First-principles data

[HSE06 hybrid DFT] CrSi (P2₁3): average volume per atom = 13 Å³ per atom; vs measured: volume 12.33 Å³/atom (diffraction)
[r2SCAN+D3] OsO₄ (C2/c): average volume per atom = 15 Å³ per atom; vs measured: OsO4 (C2): volume 16.43 Å³/atom (diffraction)
[BLYP] ScNdO₃ (Pnma): average volume per atom = 14 Å³ per atom; vs measured: volume 12.91 Å³/atom (diffraction)
[r2SCAN0] LiCsSO₄ (Pnma): average volume per atom = 16 Å³ per atom; vs measured: volume 16.25 Å³/atom (diffraction)
[optB88-vdW] spinel Cr₂FeS₄: average volume per atom = 17 Å³ per atom; vs measured: volume 17.83 Å³/atom (diffraction)
[rev-vdW-DF2] L12 Rh₃Ti: average volume per atom = 14 Å³ per atom; vs measured: volume 13.96 Å³/atom (diffraction)
[MS2] Sc5Ge3 (P63/mcm): average volume per atom = 20 Å³ per atom
[r2SCAN+D4] Co2Al5 (P63/mmc): average volume per atom = 13 Å³ per atom; vs measured: volume 13.67 Å³/atom (diffraction)